Simulation summary

crystal & symmetry & system & experimental value & functional & remark & result \\
\hline
MgCdPb2O4 & P4mm, #99 & at 2 gigapascals & - & rev-vdW-DF2 & - & lattice parameter a 4.101 Å; c 7.808 Å; D_calc 7.779 g/cc; average nearest-neighbor distance 2.187 Å; shortest Cd–X distance (X in the first shell) 2.178 Å; d_max from Cd to its first coordination shell 2.178 Å \\
MgCdTe2 & P3m1, #156 & - & - & PET-OMat-S+D3(BJ) (machine-learned potential) & - & softest optical mode frequency at q = 0 (negative if unstable) 28.24 cm-1 \\
tungsten disulfide & - & 2D sheet, ε_biax = +0.75% in plane & - & GFN1-xTB (tight binding) & - & strain energy per atom 1.432 meV atom⁻¹; mean normal membrane stress (tension positive) 1.020 N/m \\
Cd2SnSiO6 & R3, #146 & -1.2% (10-10) biaxial strain & - & PET-OMat-S (machine-learned potential) & - & cell volume per atom 12 Å³/atom \\
MnFePdNi5 & Amm2, #38 & uniaxial strain ∥ [010]: -3.6% & - & AM05 & - & N(E) within ~0.2 eV of EF 0.757 states/eV per atom; spin polarization ratio near the Fermi energy -42.36 %; maximum spin magnetic moment on a single atom 3.272 μ_B \\
Li2Ga2SeTe3 & Fmm2, #42 & - & - & PW91 & doubtful: it includes the strain energy of another functional's geometry & E_form -0.6 eV per atom \\
α-titanium & P6_3/mmc, #194 & +0.5% (0001) biaxial strain & - & MEAM (force field) & - & softest optical mode frequency at q = 0 (negative if unstable) 171.8 cm-1 \\
Sn4S5SeTe2 & Cm, #8 & - & - & PET-OMAD-S (machine-learned potential) & - & cell volume per atom 26 Å³/atom \\
TiF2Br2 & Cmmm, #65 & -2% (010) biaxial strain & - & DFT-LDA & - & cell volume per atom 22 Å³/atom \\
Au2CuAl & P-6m2, #187 & at 4 gigapascals & - & rev-vdW-DF2 & doubtful & N(E) within ~0.2 eV of EF 0.230 states/eV per atom \\
LiAg2Al & Pm-3m & - & - & TPSS & doubtful & N(E) within ~0.4 eV of EF 0.296 states/eV per atom \\
potassium nitrate phase IV & Pnma, #62 & +3% (001) biaxial strain & KNO3 (Pnma): a = 6.431 Å (on the paper's own axes); unstrained KNO3 (saltpeter, Pnma): density 2.11 g/cm³ (283.8 K) & DFT-LDA & - & lattice parameter a 6.057 Å; unit-cell parameter b 5.420 Å; c 8.648 Å; D_calc 2.365 g/cc; average nearest-neighbor distance 1.542 Å; shortest O–X distance (X in the first shell) 1.249 Å \\